Calculations on Sm2Mn3Sb4S12 (C2/m, #12) (on the r2SCAN structure) with r2SCAN with independent particles and HSE06's gap, where absorption reaches 1 per μm (remark: by direct transitions alone, 0.37 eV above the indirect gap; 4f levels left out) yield a calculated optical gap of 2.07 eV. Experiment gives Sm2Mn3Sb4S12 (C2/m) an optical gap of 1.5 eV.

Calculations on C15 LaPt2 with r2SCANh yield a ΔHf of -1.21 eV atom⁻¹.

Calculations on CaZn2N2 (P-3m1) with OFR2 yield a cell volume per atom of 12.1 Å³ per atom.

Calculations on MnP-type IrSi with GGA-PBE yield a ΔHf of -0.69 eV atom⁻¹. In the lab, IrSi (Pnma) shows a formation enthalpy of -129 kJ/mol.

With vdW-DF3-opt2, we obtain for Cr5B3 (I4/mcm) a magnetic moment of 0.00 μB per atom.

With RPBE, we obtain for Pd2HfGa (Fm-3m) a ΔHf of -0.70 eV atom⁻¹.

Calculations on inverse spinel CoGa2O4 (Imma, #74) with HSE (remark: in its own antiferromagnetic order) yield a magnetic moment of 0.00 μB per atom.

With r2SCAN+D3, we obtain for spinel CuRh2S4 a cell volume per atom of 16.6 Å³ per atom. Experimentally, it has a volume of 16.76 Å³/atom (diffraction).

Calculations on skutterudite LaOs4Sb12 with HSEsol yield a unit-cell edge length a of 9.245 Å. Experimentally, LaOs4Sb12 (Im-3) has a = 9.309 Å (filled skutterudite, powder X-ray diffraction).

With LAK, we obtain for Cs2HgSn3S8 (P2_12_12_1, #19) (on the r2SCAN+rVV10 structure) a calculated band gap Eg of 2.30 eV. In experiments on Cs2HgSn3S8 (P212121), the band gap is 2.72 eV (orthorhombic).

With optB86b-vdW, under hydrostatic pressure, we obtain for bismuthinite (Bi2S3) an incompressibility of 36 GPa. As measured, Bi2S3 (Pnma) has a bulk modulus of 36.6 GPa.

Calculations on Ba3NiSb2O9 (P63mc) with r²SCAN yield a calculated band gap Eg of 1.16 eV.